First-principles data

When the Ca-In-Sn compound CaInSn in P63/mmc (P = 0.5 GPa) is calculated with HISS (remark: doubtful), the density of states N(E) averaged over approximately EF ± 0.2 eV is 0.253 states/eV per atom.
We ran DFT-PBEsol on CdSnAsSb in Cc and found that its heat of formation is -0.03 eV per atom.
When NaCaAs (sodium calcium arsenide) in F-43m is calculated with r²SCAN50, the theoretical direct gap Eg,dir is 4.410 eV and the median of the energy distribution of optical transitions is 6.633 eV.
When LaScP2 (lanthanum scandium phosphide) in R-3m is calculated with MACE-MPA-0 (machine-learned potential), the volume is 22.8 Å³/atom.
We ran DFT (r2SCAN) on Na3SbF6 in R3 and found that its conduction-band effective mass is 1.22 mₑ.
When Sr3CdO4 (strontium cadmium oxide) in Pm-3m is calculated with DFT (r2SCAN), the bulk modulus B0 is 101 GPa.
We ran DFT-PBEsol on Cd2Mn2SSe3 in P1 and found that its magnetic moment per atom is 0.00 Bohr magnetons per atom.
When In4B2P5As in P3m1 is calculated with PBEsol0 (remark: doubtful: the k-mesh, or the interpolation on it, may be too coarse), the theoretical direct gap Eg,dir is 0.550 eV.
We ran hybrid DFT (HSE06) on ordered Ba0.25Sr0.75O2 in Fmmm (-1% [001] uniaxial strain) and found that its theoretical direct gap Eg,dir is 4.192 eV, its strain energy per atom is 0.975 meV per atom and its uniaxial stress σ (positive in tension) is -1.818 GPa.
When Sc4P3Bi in Pm-3m (lattice parameters set to Y4P3Bi values) is calculated with SOGGA11, the Hill shear modulus is 32.75 GPa, the isotropic Young's modulus in the Voigt–Reuss–Hill (VRH) scheme is 76.47 GPa, the elastic tensor component C11 is 80.02 GPa, the elastic tensor component C12 is 17.48 GPa, the elastic tensor component C44 is 33.77 GPa and the polycrystalline Poisson's ratio ν (Hill average) is 0.168.
When Cu2CdSiSe4 in Pmn21 is calculated with DFT (LDA) (remark: doubtful: the gap is so narrow that the bands may be inverted), the directionally averaged hole effective mass (harmonic mean) is 0.164 mₑ.
When In3P2As in P-4m2 (P-4m2 order with 22% unlike pairs) is calculated with DFT-PBEsol, the energy difference ΔE with respect to the P-4m2 arrangement having 44% dissimilar-atom pairs is -0.474 meV per atom.
When TiCo4Ge3 (titanium cobalt germanide) in I4/mmm is calculated with PET-OMat-S (machine-learned potential), the heat of formation is -0.26 eV per atom.
When Pb5ZnSeTe5 in P3m1 is calculated with LAK (remark: doubtful: it includes the strain energy of another functional's geometry), the heat of formation is -0.44 eV per atom.
We ran DFT-PBEsol on ordered PuSe0.25S0.75 in Pm-3m (+0.8% isotropic strain within the (001) plane) and found that its density is 10.84 g/cc, its average distance from each atom to its closest neighbor is 2.788 Å, its shortest Pu nearest-neighbour distance is 2.788 Å, its longest center-to-vertex distance in the Pu coordination polyhedron is 2.812 Å and its strain component in the direction normal to (001) is -0.037 %.
We ran DFT-PBEsol on Ba2Co3P3 (barium cobalt phosphide) in Immm and found that its magnetic moment per atom is 0.21 Bohr magnetons per atom.
We ran DFT (r2SCAN) on FeSnPb2O6 (iron tin lead oxide) in R3 and found that its density of states N(E) averaged over approximately EF ± 0.4 eV is 0.215 states/eV per atom, its near-EF spin polarization is 98.85 % and its max. atomic spin moment ms is 3.458 μ_B.
When AgAlS2 (silver aluminium sulfide) in R-3m is calculated with WC, the directionally averaged hole effective mass (harmonic mean) is 0.654 mₑ.
We ran DFT (r2SCAN) on Mn6SiGeC2 in I-42m (+1% isotropic strain within the (001) plane) and found that its density of states N(E) averaged over approximately EF ± 0.2 eV is 0.423 states/eV per atom, its near-EF spin polarization is -12.24 %, its max. atomic spin moment ms is 3.155 μ_B, its strain energy per atom is 3.144 meV per atom and its direction-averaged in-plane stress σip (positive for tension) is 4.031 GPa.
When Ti3STe5 in P3m1 (on the lattice of Hf3STe5) is calculated with HSE06+D3(BJ), the density of states N(E) averaged over approximately EF ± 0.2 eV is 0.211 states/eV per atom.
We ran DFT-PBEsol on Cu2AgSb in P4/mmm and found that its wavenumber of the lowest-lying optical phonon at the Brillouin zone centre (negative if imaginary) is 60.28 cm-1.
In experiments on HfN (Fm-3m), the volume is 11.53 Å³/atom (diffraction). When HfN (hafnium mononitride) in P63/mmc is calculated with hybrid DFT (HSE06), the volume is 11.6 Å³/atom.
In experiments on VO2 (P21/c), the volume is 9.79 Å³/atom (diffraction). When VO2 in Fm-3m is calculated with PET-OMat-S (machine-learned potential), the volume is 9.2 Å³/atom.
When In4GaB2N7 in Imm2 is calculated with hybrid DFT (HSE06), the theoretical VBM–CBM gap is 1.31 eV.